With DFT (PBE), we obtain for the (100) surface of tetragonal CdBaSbF (No. 129) (9.3 Å film) a theoretical Eg of 0.81 eV.
Calculations on cubic Li3As (No. 221) with DFT (LDA) yield a theoretical Eg of 0.00 eV.
With PBE+D3(BJ), we obtain for the (100) surface of monoclinic AlInO3 (No. 12) (12.6 Å film) a theoretical Eg of 2.54 eV.
Calculations on a (010) thin film of FeCo (about 10 Å thick ({110} on the underlying cubic axes)) with PW91 yield a theoretical Eg of 0.00 eV.
Measurements on CdTe (F-43m) find a band gap of 1.44 eV (cubic, direct). With DFT (PBEsol), we obtain for zinc-blende CdTe (F-43m) a theoretical Eg of 0.67 eV.
Calculations on Al5As2PSb2 (C2) with DFT (LDA) yield a theoretical Eg of 1.26 eV.
Calculations on the (110) surface of tetragonal SiTe2 (No. 122) (11.1 Å film) with PBE0@PBE yield a theoretical Eg of 2.29 eV.
Calculations on a (001) thin film of NaCl (about 14 Å thick, with K for the outermost Na) with DFT (r2SCAN) yield a theoretical Eg of 5.48 eV.
Calculations on triclinic Co2AgNaO4 (No. 2) with rSCAN yield a theoretical Eg of 0.97 eV.
With DFT (PBE), we obtain for a (11-20) film of AlN (about 11 Å thick, with In for the outermost Al) a theoretical Eg of 1.29 eV.
Calculations on LiGaSi (F-43m) with hybrid DFT (HSE06) yield a theoretical Eg of 0.60 eV.
Measurements on MoSSe (P3m1) find an optical gap of 1.68 eV (film, 1 layer, photoluminescence). With PBE+D3(BJ), we obtain for a two-dimensional structure of 3R-MoSSe (2 layers) a theoretical Eg of 0.87 eV.
As measured, AlAs (F-43m) has a band gap of 2.16 eV (298 K). With r2SCAN+D3(BJ), we obtain for wurtzite AlAs (No. 186) a theoretical Eg of 2.13 eV.
As measured, Bi2Te2S (R-3m) has a band gap of 0.22 eV (polycrystal, from the Seebeck coefficient against temperature). Calculations on tetradymite Bi2Te2S with HSEsol yield a theoretical Eg of 0.65 eV.
With BLYP, we obtain for monoclinic WMo3Zr2N6 (No. 8) a theoretical Eg of 0.00 eV.
Measurements on bulk Cs2O (R-3m) find a band gap of 2.0 eV. Calculations on the (11-20) surface of anti-CdCl2-type Cs2O (10.3 Å film) with HSE06@PBE yield a theoretical Eg of 2.06 eV.
Calculations on a (100) thin film of Cu2Sb (about 8 Å thick, with Ag for the outermost Cu) with DFT (PBE) yield a theoretical Eg of 0.00 eV.
Calculations on monoclinic PbHf2Si3N8 (No. 5) with DFT (PBEsol) yield a theoretical Eg of 1.38 eV.
With HSE06@PBE, we obtain for the (110) surface of cubic HfNF (No. 216) (9.1 Å film) a theoretical Eg of 4.27 eV.
Measurements on As2O3 (P21/c) find a band gap of 4.0 eV (monoclinic). With HSE06@PBE, we obtain for claudetite (As2O3) (No. 14) a theoretical Eg of 4.95 eV.
Experimentally, bulk Si (diamond structure, Fd-3m) has a band gap of 1.1 eV (0 K). Calculations on the (001) surface of β-tin Si (No. 141) (4.6 Å film) with DFT (r2SCAN) yield a theoretical Eg of 0.00 eV.
In experiments on BN (hexagonal, P63/mmc), the band gap is 5.9 eV (direct). Calculations on wurtzite BN with HSE06@PBE yield a theoretical Eg of 6.59 eV.
Calculations on the (110) surface of cubic CoMoSi (No. 216) (7.8 Å film) with DFT (PBE) (remark: doubtful: the gap is so narrow that the bands may be crossed or inverted) yield a theoretical Eg of 0.04 eV.
Calculations on a two-dimensional structure of monoclinic AlB5N6 (No. 8) (2 layers) with DFT (LDA) yield a theoretical Eg of 2.56 eV.